Computed values

- CsCl-type CsI (Pm-3m): SevenNet-l3i5+D3(BJ) (machine-learned potential) volume 47 Å³/atom [measured: volume = 47.62 Å³/atom (diffraction)]
- AuCuSn2 (No. 58), -1.5% biaxial strain parallel to (100): PBE+D3(BJ) volume 21 Å³/atom
- Sc2In2AlN5 (No. 160): PET-OMat-S (machine-learned potential) volume 12 Å³/atom
- MgCd4ZnS6 (P3m1), +2.4% biaxial strain in the (10-10) plane: r2SCAN volume 24 Å³/atom
- InGa3Se2S2 (No. 156), 3 GPa: PET-OMAD-S+D3(BJ) (machine-learned potential) volume 21 Å³/atom
- Li6O2ClBr (No. 123): LDA volume 11 Å³/atom
- Nb3Mo3Al2 (No. 25), uniaxial strain ε = -0.8% along [100]: r2SCAN volume 16 Å³/atom
- In3Sb2As (No. 156): PBE+D3(BJ) volume 33 Å³/atom
- NbMoRu6 (No. 123), +2% biaxial strain parallel to (001): r2SCAN volume 15 Å³/atom
- hafnium titanate (No. 119), uniaxial strain ε = +3% along [001]: PBEsol volume 13 Å³/atom
- Mo6Cu7 (No. 166), +3% biaxial strain parallel to (0001): PBEsol volume 14 Å³/atom
- sodium niobate (No. 160): PET-OMat-S (machine-learned potential) volume 13 Å³/atom [measured: NaNbO3 (Pbcm): volume = 11.88 Å³/atom (diffraction)]
- TaNbP2 (No. 44): PBE volume 16 Å³/atom
- PtS2 (P-3m1), +1% biaxial strain in the (0001) plane: PBE+D3(BJ) volume 17 Å³/atom [measured: unstrained PtS2 (P-3m1): volume = 18.26 Å³/atom (diffraction)]
- pyrite-type rhodium disulfide: PBEsol volume 15 Å³/atom [measured: volume = 14.40 Å³/atom (diffraction)]
- rocksalt chromium nitride (No. 225): PBE+D2 (remark: not the ground state; doubtful) volume 9 Å³/atom [measured: volume = 8.92 Å³/atom (diffraction)]
- Ge2NBr (Pmn21): rev-vdW-DF2 volume 19 Å³/atom
- CuZnPb2O6 (No. 146): SevenNet-0 (machine-learned potential) volume 13 Å³/atom
- fluorite-type silica: PBE+D3 volume 8 Å³/atom [measured: SiO2 (P3221): volume = 12.55 Å³/atom (diffraction)]
- SrSnO3 (P63mc): PBE volume 18 Å³/atom [measured: SrSnO3 (Pnma): volume = 13.07 Å³/atom (diffraction)]
- Ni3Cu3Sn2 (No. 166): MACE-MPA-0 (machine-learned potential) volume 14 Å³/atom
- Sr6SiGeO2 (Imm2): BLYP+D3(BJ) volume 25 Å³/atom
- Al3GaSb2As2 (No. 35): LDA volume 25 Å³/atom
- Cs2CuBiCl6 (No. 123): PET-MAD-S 1.6 (machine-learned potential) volume 30 Å³/atom
- InSc2AlN4 (No. 115), -0.75% biaxial strain parallel to (001): PET-MAD-S 1.6+D3(BJ) (machine-learned potential) volume 13 Å³/atom
- AuScSSe (No. 160): SevenNet-l3i5 (machine-learned potential) (remark: doubtful: it relaxed to a cell whose proportions differ from the given one's by over 8%) volume 25 Å³/atom
- L12 YIn3: PBEsol volume 24 Å³/atom [measured: volume = 24.33 Å³/atom (diffraction)]
- LiAg3 (No. 194), +1% biaxial strain parallel to (0001): PBE+D3(BJ)-ATM volume 16 Å³/atom
- Mg4HgO5 (Immm): PBE volume 11 Å³/atom
- GaAl2P3 (No. 156): PBEsol volume 20 Å³/atom
- LiLu4AlSe8 (No. 216), +2.4% biaxial strain parallel to (110): PET-MAD-S 1.6 (machine-learned potential) volume 26 Å³/atom
- Hf3ZrSe6Te2 (No. 6): r2SCAN+rVV10 volume 27 Å³/atom